DFT results

KV4O10 in Cmcm was studied in LDA, where its volume equals 12.4 Å³ per atom. In experiments on it, the volume is 13.26 Å³/atom (diffraction).
Within RPBE, rock salt RbH is found to have a volume of 30.2 Å³ per atom. Experimentally, it has a volume of 27.50 Å³/atom (diffraction).
Within SCAN, khatyrkite (CuAl2) is found to have a volume of 14.2 Å³ per atom. Measurements on it find a volume of 14.96 Å³/atom (diffraction).
Within r2SCAN, at 300 K with vibrations, MAX-phase V2GeC is found to have a volume of 11.9 Å³ per atom.
RbSc(SeO3)2 in P63mc, #186 was studied in B3LYP, where its volume equals 17.9 Å³ per atom. Experiment gives it a volume of 16.57 Å³/atom (298 K, diffraction).
K2Mo3O10 in C2/c, #15 was studied in HSE06+D3, where its volume equals 15.7 Å³ per atom. As measured, it has a volume of 16.02 Å³/atom (diffraction).
Within BLYP, K2O2 in Cmce is found to have a volume of 20.4 Å³ per atom. In the lab, it shows a volume of 19.10 Å³/atom (diffraction).
Within vdW-DF-cx, V2AlC MAX phase in P63/mmc, #194 is found to have a volume of 11.8 Å³ per atom.